Simulation summary

When InGaAsSb (space group Cm) is calculated with r2SCAN, the mean atomic volume is 28.7 Å³/atom. We ran SevenNet-0 (machine-learned potential) on Sr3Hf2SnO9 (space group P4/mmm) and found that its mean atomic volume is 14.1 Å³/atom. When VGeSi (space group Fdd2) (+0.75% uniaxial strain parallel to [100]) is calculated with PET-OMat-S (machine-learned potential), the mean atomic volume is 13.9 Å³/atom. We ran PBE+D3(BJ) on Bi3AsSe3Te3 (space group R3m) and found that its mean atomic volume is 29.1 Å³/atom. When In4P2AsSb (space group P-4m2) (-0.75% biaxial strain in the (001) plane) is calculated with PW91, the mean atomic volume is 29.1 Å³/atom. When bismuth antimonide (BiSb) (space group P4/mmm) is calculated with PBEsol, the mean atomic volume is 31.3 Å³/atom. We ran PBE on Y2CuGa8 (space group P4/mmm) (+1% uniaxial strain parallel to [100]) and found that its mean atomic volume is 19.0 Å³/atom. We ran MACE-MPA-0 (machine-learned potential) on FeCo2Si (space group Fm-3m) (+1% biaxial strain in the (001) plane) and found that its mean atomic volume is 11.1 Å³/atom. When WMo3S6Se2 (space group P3m1) (+3% (0001) biaxial strain) is calculated with PBE+D3(BJ), the mean atomic volume is 18.7 Å³/atom. We ran LDA on K4Cl3Br (space group Pmmm) (-1.2% (010) biaxial strain) and found that its mean atomic volume is 24.8 Å³/atom. We ran PET-OMAD-S (machine-learned potential) on Ag6Cl5I (space group Cmmm) and found that its mean atomic volume is 21.4 Å³/atom. We ran PBE+U on Gd2Ni12As4P3 (space group P-6) and found that its mean atomic volume is 13.4 Å³/atom. We ran PET-MAD-S 1.6 (machine-learned potential) on Ge2Sn3SiN8 (space group Pm) and found that its mean atomic volume is 14.1 Å³/atom. We ran PET-MAD-S 1.6 (machine-learned potential) on β-tin elemental silicon (space group I41/amd) and found that its mean atomic volume is 15.2 Å³/atom. In experiments on Si (Fd-3m), the volume is 20.02 Å³/atom (298 K, diffraction). We ran PBEsol on Al2PAs (space group R3m) (+0.5% biaxial strain in the (0001) plane) and found that its mean atomic volume is 21.8 Å³/atom. We ran PET-MAD-S 1.6 (machine-learned potential) on SiGe (space group R3m) (+1% (0001) biaxial strain) and found that its mean atomic volume is 21.7 Å³/atom. We ran Stillinger-Weber (force field) on Cd4S3Se (space group R3m) and found that its mean atomic volume is 25.5 Å³/atom. We ran GFN1-xTB (tight binding) on NbMoS3Se (space group P3m1) (at 6 GPa) and found that its mean atomic volume is 15.9 Å³/atom. When SnTiN2 (space group R-3m) is calculated with PBEsol, the mean atomic volume is 12.0 Å³/atom. When PdAu2Sn (space group F-43m) is calculated with MACE-MPA-0 (machine-learned potential), the mean atomic volume is 18.5 Å³/atom. We ran PBE on TbMn6Sn6 (space group P6/mmm) and found that its mean atomic volume is 17.8 Å³/atom. Experimentally, TbMn6Sn6 (P6/mmm) has a volume of 18.38 Å³/atom (diffraction). When HfTiNbN3 (space group Cmmm) is calculated with PBEsol, the mean atomic volume is 10.5 Å³/atom. We ran LDA on cadmium tetraphosphide (CdP4) (space group P21/c) and found that its mean atomic volume is 19.7 Å³/atom. As measured, it has a volume of 20.67 Å³/atom (diffraction). When lonsdaleite-type elemental tin is calculated with GFN1-xTB (tight binding), the mean atomic volume is 34.5 Å³/atom. In the lab, Sn (I41/amd) shows a volume of 27.05 Å³/atom (diffraction). We ran MACE-MPA-0 (machine-learned potential) on GaAlSb2 (space group P-4m2) and found that its mean atomic volume is 29.8 Å³/atom. We ran PBE on SrCaFe2Bi4 (space group P4mm) (remark: not the ground state) and found that its mean atomic volume is 27.6 Å³/atom. We ran PBEsol on Hf5Si3 (space group P63/mcm) and found that its mean atomic volume is 18.1 Å³/atom. When GaAlPSb (space group Pmm2) is calculated with PET-OMAD-S (machine-learned potential), the mean atomic volume is 24.2 Å³/atom. When AuAlO3 (space group C2/c) is calculated with PBEsol, the mean atomic volume is 11.3 Å³/atom. When In2Al2PSb3 (space group R3m) is calculated with PBE, the mean atomic volume is 30.8 Å³/atom. When 2H-zinc monosulfide is calculated with PBE, the mean atomic volume is 20.2 Å³/atom. In experiments on ZnS (P63mc), the volume is 19.81 Å³/atom (diffraction). We ran PBEsol on NaCl-type holmium monoarsenide (-3% (110) biaxial strain) (remark: not the ground state) and found that its mean atomic volume is 22.5 Å³/atom. When unstrained HoAs (Fm-3m) is measured, the volume is 24.02 Å³/atom (diffraction).